First-principles data

[LDA] SiSn (space group No. 166): lattice parameter a = 4.206 Å, c-axis length = 20.52 Å, calculated density = 4.653 g/cm³, mean NN distance = 2.451 Å
[PBE+D3(BJ)] AsTaF8 (space group Cmmm), at 1.5 GPa: lattice parameter a = 5.789 Å, b-axis length = 7.164 Å, c-axis length = 6.770 Å, calculated density = 4.824 g/cm³, mean NN distance = 1.905 Å, shortest Ta nearest-neighbour distance = 1.889 Å
[PBEsol] wurtzite CdSe, uniaxial strain ε = -2% along [0001]: lattice parameter a = 4.324 Å, c-axis length = 6.872 Å, calculated density = 5.713 g/cm³, mean NN distance = 2.623 Å, shortest Cd nearest-neighbour distance = 2.623 Å, maximum first-shell bond length around cadmium = 2.625 Å; vs experiment: unstrained CdSe (P63mc): density 5.66 g/cm³; unstrained CdSe (wurtzite, P63mc): a = 4.299, c = 7.01 Å (298 K)
[PBE+D3(BJ)] InTe (space group No. 194), under biaxial strain of -3.6% in the (0001) plane: lattice parameter a = 4.157 Å, c-axis length = 17.89 Å, calculated density = 6.013 g/cm³, mean NN distance = 2.800 Å, shortest Te nearest-neighbour distance = 2.826 Å, maximum first-shell bond length around tellurium = 2.826 Å; vs experiment: unstrained InTe (tetragonal, I4/mcm): density 6.29 g/cm³
[PBEsol] WTaC2 (space group No. 123): lattice parameter a = 3.103 Å, c-axis length = 4.407 Å, calculated density = 15.22 g/cm³, mean NN distance = 2.194 Å, shortest Ta nearest-neighbour distance = 2.194 Å, maximum first-shell bond length around tantalum = 2.204 Å
[PBE] Bi2MnTe4, two-dimensional (2D) nanosheet: lattice parameter a = 4.341 Å, mean NN distance = 3.003 Å, out-of-plane distance between the outermost atoms = 10.89 Å
[PBE+D3(BJ)] TaSe2 (space group No. 194), 4 GPa: lattice parameter a = 3.377 Å, c-axis length = 12.20 Å, calculated density = 9.345 g/cm³, mean NN distance = 2.577 Å, shortest Ta nearest-neighbour distance = 2.577 Å, maximum first-shell bond length around tantalum = 2.577 Å; vs experiment: TaSe2 (2H, P63/mmc) at ambient pressure: density 8.66 g/cm³; TaSe2 (P63/mmc) at ambient pressure: a = 3.43, c = 12.71 Å (powder X-ray diffraction)
[PBE] InAuCs2Br6 (space group No. 31): lattice parameter a = 4.361 Å, b-axis length = 10.90 Å, c-axis length = 16.22 Å, calculated density = 4.551 g/cm³, mean NN distance = 2.849 Å
[rVV10] BN (space group P-6m2): lattice parameter a = 2.516 Å, c-axis length = 6.628 Å, calculated density = 2.268 g/cm³, mean NN distance = 1.453 Å, smallest separation between any boron atom and another atom = 1.453 Å; vs experiment: a = 2.504, c = 6.661 Å (α, hexagonal); BN (amorphous): density 2.28 g/cm³
[PBE] Ge5SiN8 (space group No. 166), under biaxial strain of +3% in the (0001) plane: lattice parameter a = 5.991 Å, c-axis length = 14.13 Å, calculated density = 5.710 g/cm³, mean NN distance = 1.954 Å, shortest N nearest-neighbour distance = 1.889 Å, maximum first-shell bond length around nitrogen = 2.033 Å
[PBEsol] ScNi6C2Te2 (space group Pm): lattice parameter a = 6.442 Å, b-axis length = 3.600 Å, c-axis length = 7.035 Å, calculated density = 7.143 g/cm³, mean NN distance = 2.019 Å, cell angle beta (conventional cell) = 105.4 deg
[PBEsol] In4Ga2Se5S, sheet: lattice parameter a = 3.877 Å, b-axis length = 20.18 Å, mean NN distance = 2.509 Å, out-of-plane distance between the outermost atoms = 5.337 Å, shortest In nearest-neighbour distance = 2.531 Å, maximum first-shell bond length around indium = 2.761 Å
[r²SCAN] In2AlAsSb2 (space group P3m1): lattice parameter a = 4.443 Å, c-axis length = 10.89 Å, calculated density = 5.127 g/cm³, mean NN distance = 2.668 Å, shortest Al nearest-neighbour distance = 2.668 Å, maximum first-shell bond length around aluminum = 2.702 Å
[PBEsol] AlGa3N2P2 (space group No. 35), under biaxial strain of +2.4% in the (001) plane: lattice parameter a = 7.180 Å, b-axis length = 7.206 Å, c-axis length = 4.808 Å, calculated density = 4.354 g/cm³, mean NN distance = 2.087 Å, shortest N nearest-neighbour distance = 1.969 Å
[r²SCAN] GeAs2S2Te2 (space group Imm2), at 4 GPa: lattice parameter a = 5.321 Å, b-axis length = 5.579 Å, c-axis length = 10.96 Å, calculated density = 5.531 g/cm³, mean NN distance = 2.423 Å, shortest Ge nearest-neighbour distance = 2.225 Å
[r²SCAN+D3(BJ)] SnGeSSe3 (space group No. 156), uniaxial strain ε = -1% along [1-100]: lattice parameter a = 3.644 Å, c-axis length = 12.27 Å, calculated density = 5.384 g/cm³, mean NN distance = 2.577 Å, shortest Sn nearest-neighbour distance = 2.564 Å, maximum first-shell bond length around tin = 2.666 Å